Simulation summary

At the DFT (LDA) level, monoclinic ZrO2 in P21/c shows a cell parameter a of 5.081 Å, a cell length b of 5.180 Å, a unit cell dimension c of 5.234 Å, a density of 6.024 g/cc, a mean distance to the closest neighbouring atom of 2.071 Å and a conventional-cell β of 99.46 degrees. Experimentally, it has a = 5.151, b = 5.212, c = 5.317 Å (high-resolution neutron powder diffraction, on the paper's own axes) and a density of 5.69 g/cm³ (baddeleyite, pigment, specific gravity).
At the DFT (PBEsol) level, the neutral point defect V(Si) (next to 9 Si, 3 Ti and 2 Zr) in ZrTiSi₄ in No. 22 (periodic cell with 36 atoms) shows a mean outward NN displacement Δr around the defect of -0.089 Å and a largest displacement magnitude among host-lattice atoms of 1.284 Å.
According to DFT (PBE), an ultrathin sheet of Sn₂Pt₂Se₃S₅ has a mean distance to the closest neighbouring atom of 2.478 Å, a vertical height h between the lowest and highest atoms of 3.146 Å, a cell parameter a of 7.389 Å, a cell length b of 12.76 Å, a mean nearest-neighbour (NN) distance of sulfur for a coordination number of 3 of 2.490 Å and a mean nearest-neighbour (NN) distance of selenium for a coordination number of 3 of 2.649 Å.
According to PBE+D3, the (11-20) surface of Ga3AlAs2Sb2 in P3m1 (10.5 Å film) has an IP of 4.72 eV.
According to EAM (force field), a (110)-oriented body-centered cubic tantalum surface (film 11.6 angstroms in thickness) has a surface energy γ of 1.76 J/m2. As measured, Ta (Im-3m) has a mean surface energy of 2.5 J/m² (at the melting point).
According to vdW-DF, W₃Ge₂Si₄ in No. 42 has a near-Fermi-level density of states (DOS, window half-width ≈ 0.4 eV) of 0.181 states/eV per atom.
At the DFT (PBEsol) level, the (010) surface of monoclinic Ga2S3 in Cc (6.6 Å film) shows an IP of 5.98 eV.
According to DFT (PBE), vacancy-ordered double perovskite Cs2SnCl6 in Fm-3m has a volume per atom of 34.6 A^3/atom. Measurements on it find a volume of 30.78 Å³/atom (diffraction).
At the r²SCAN+D4 level, AlBP₂ in No. 8 (remark: doubtful: it includes the strain energy of another functional's geometry) shows an alloy formation enthalpy from the P63mc parent compounds BP and AlP of 181.8 meV per atom.
According to mBJ, the point defect Cl(S) (6-fold site) in CsSbS₂ in No. 14 (dopant: Cl, 12.5%) has a net μ_spin per cell of 1 Bohr magnetons and a largest atomic spin magnetic moment of 0.331 Bohr magnetons.
At the DFT (PBEsol) level, the (11-20) surface of Ge3C in R3m (7.3 Å film) (remark: doubtful: it includes the strain energy of another functional's geometry) shows a surface energy γ of 0.75 J/m2.
According to hybrid DFT (HSE06), the (0001) surface of trigonal Te in P3121 (15.9 Å film) has a calculated E_gap of 0.00 eV. Experimentally, bulk Te (P3221) has a band gap of 0.33 eV.
At the DFT (r2SCAN) level, W₂MoGeSi₅ in No. 8 shows a near-Fermi-level density of states (DOS, window half-width ≈ 0.2 eV) of 0.074 states/eV per atom.
According to PET-OMat-S (machine-learned potential), PbGeCSi in No. 160 (remark: without LO-TO splitting) has a maximum zone-center phonon frequency (no LO-TO splitting) of 701 cm^-1.
At the optB88-vdW level, 1T-LiTiS2 in P-3m1 shows a near-Fermi-level density of states (DOS, window half-width ≈ 0.4 eV) of 0.458 states/eV per atom.
At the DFT (PBEsol) level, a (110)-oriented NbRh surface in No. 123 (film 10.0 angstroms in thickness) shows a surface energy γ of 2.74 J/m2.